At the DFT-PBE level, a Pb atom occupying a W lattice site in TaWMoN₃ in R3 (doped at 1 in 4, biaxially strained by +0.75% in the (0001) plane) shows a ΔE_sub of 3.56 eV.
At the DFT-PBEsol level, CoB(001) surface in Pnma (7.8 Å thick) shows an average nearest-neighbor distance of 1.908 angstrom, a film thickness t from the outermost nuclear positions of 6.580 angstrom and a shortest interatomic distance of 1.735 angstrom.
At the DFT-HSE06 level, a neutral S vacancy in Pb₂SSe in R3̄m (supercell of 28 atoms) shows a calculated maximum gap around the Fermi energy of 0.760 eV and a calculated E_LUMO − E_HOMO of 0.760 eV. When undoped PbS0.5Se0.5 (alloy, Fm-3m) is measured, the band gap is 0.33 eV (300 K).
According to DFT-PBE, HfSiO₄ in P2₁/c has a volume per atom of 10.2 Å³ per atom. Experimentally, HfSiO4 (I41/amd) has a volume of 10.73 Å³/atom (diffraction).
At the DFT-PBE level, a neutral Ni vacancy in NiSi2 in Fm-3m (24-atom cell, Si-rich) shows an energy of formation of 1.23 eV.
At the DFT-r2SCAN level, an Al atom occupying a Si lattice site in WSiC₂ in P6₃mc (1 out of 8) shows a density of states N(E) averaged over approximately E_F ± 0.4 eV of 0.360 states/eV per atom.
At the optB86b-vdW level, trigonal LiNbO₃(112̄0) surface (7.6 Å thick) shows an ionization potential (IP) of 7.25 eV.
At the DFT-PBE level, the (111) surface of Fe3Ge in Pm-3m (8.3 Å film) shows a density of states N(E) averaged over approximately E_F ± 0.2 eV of 0.655 states/eV per atom, a spin polarization near E_F of -55.75 % and a maximum site-projected spin moment of 2.305 Bohr magnetons.
At the DFT-PBE level, RuNiAl₃(100) surface in I4mm (9.2 Å thick) (remark: doubtful: it includes the strain energy of another functional's geometry) shows a specific surface energy of 2.27 J/m2.
At the DFT-PBEsol level, a Bi atom occupying a Si lattice site in Ge₃Si₃N₈ in R3 (1 out of 6) shows a ΔE_sub of 6.00 eV.
According to DFT-PBEsol, CaSn(010) surface in Cmcm (5.6 Å thick) has a work function Φ of 2.50 eV.
At the DFT-PBE level, the (100) surface of LaAgAl3 in I4mm (10.9 Å film) shows a density of states N(E) averaged over approximately E_F ± 0.2 eV of 0.518 states/eV per atom.
At the DFT-r2SCAN level, ZrSnHf2Si4O16 in Immm shows a volume per atom of 10.1 Å³ per atom.
According to PET-OMat-S (machine-learned potential), V₂NbTa₂C₅ in Immm has a min. optical phonon freq. at Γ (imag. as negative) of 95.00 cm⁻¹.
At the DFT-PBE level, CrMnSe₂(101̄0) surface in P3̄m1 (13.2 Å thick) (remark: not the ground state) shows a density of states N(E) averaged over approximately E_F ± 0.2 eV of 0.557 states/eV per atom, a spin polarization near E_F of 1.19 % and a maximum site-projected spin moment of 4.001 Bohr magnetons.
According to SevenNet-0 (machine-learned potential), the (001) surface of anatase HfO2 in I41/amd (7.8 Å film) has a specific surface energy of 1.26 J/m2.
According to TPSS, BaSrCuWO₆ in I4̄ has a maximum site-projected spin moment of 0.628 Bohr magnetons.
At the DFT-PBEsol level, epsilon-Ag₃Sn shows a volume per atom of 18.2 Å³ per atom. In experiments on Ag3Sn (Pmmn), the volume is 18.49 Å³/atom (diffraction).
According to DFT-PBEsol, LiBi₂NbO₆ in Pm has a formation energy from the elements of -1.88 eV atom⁻¹.
At the PBE0@PBE level, GeSi₄ in C2 shows a calculated maximum gap around the Fermi energy of 1.715 eV and a calculated E_LUMO − E_HOMO of 1.715 eV. In experiments on Si0.8Ge0.2 (alloy, amorphous), the optical gap is 1.62 eV (film, hydrogenated (a-Si1-xGex:H), glow discharge).
According to DFT-HSE06, the (110) surface of zinc-blende HgSe in F-43m (6.7 Å film) has a calculated smallest valence-to-conduction band gap at the same k-point of 1.383 eV. In experiments on bulk HgSe (F-43m), the band gap is 0.0 eV (zero-gap material).
According to rev-vdW-DF2, Ti₄C₂TeSe₃ in Amm2 has a mean nearest-neighbour (NN) distance of selenium for a coordination number of 4 of 2.642 angstrom.
At the DFT-PBE level, the (010) surface of AuIn2Sn2 in Fmm2 (4.9 Å film) (remark: doubtful: it includes the strain energy of another functional's geometry) shows a specific surface energy of 0.31 J/m2.
At the SevenNet-l3i5 (machine-learned potential) level, millerite (NiS) in R3m shows a volume per atom of 13.8 Å³ per atom. In the lab, it shows a volume of 14.02 Å³/atom (diffraction).